DFT results

Q: What does MEAM (force field) give for NiFe₂ (P3̄m1)?
A: The volume is 11.6 Å³/atom.

Q: What does SevenNet-l3i5 (machine-learned potential) give for Ag₂Li (P2/m)?
A: The shear modulus (Hill average) is 16.75 GPa and the Young's modulus (Hill average) is 45.75 GPa.

Task: estimate the DFT (PBEsol) result for a freestanding sheet of TaSe₂ (tantalum diselenide) (+3% uniaxial strain along the shortest lattice vector).
Answer: mean distance to the nearest neighbour 2.574 Å, height between the outermost atoms 3.316 Å, shortest distance from Se to its first shell of neighbours 2.574 Å, longest distance from Se to its first shell of neighbours 2.602 Å and transverse strain in the plane -1.112 %

Q: What does PW91 give for rocksalt scandium nitride?
A: The volume is 11.4 Å³/atom.
In experiments on ScN (Fm-3m), the volume is 10.94 Å³/atom (diffraction).

Q: What does DFT-LDA give for Mo₃VC₂ (Pc) (under biaxial strain of +2% in the (001) plane, other dimensions fixed)?
A: The density of states within about 0.4 eV of the Fermi level is 0.605 states/eV per atom.

Q: What does PET-OMAD-S (machine-learned potential) give for HfLa₂Ca (P3̄m1)?
A: The elastic constant C11 is -36.65 GPa, the elastic constant C12 is 114.8 GPa, the elastic constant C13 is 17.14 GPa, the elastic constant C33 is 56.32 GPa and the elastic constant C44 is -5.42 GPa.

Q: What does DFT (PBEsol) give for GeScBiTe₄ (F222)?
A: The calculated band gap is 0.00 eV.

Task: estimate the DFT (PBEsol) result for VTaO₅ (P2₁/m) (at 20 GPa).
Answer: volume 11.7 Å³/atom
In the lab, VTaO5 (Pnma) at ambient pressure shows a volume of 16.19 Å³/atom (diffraction).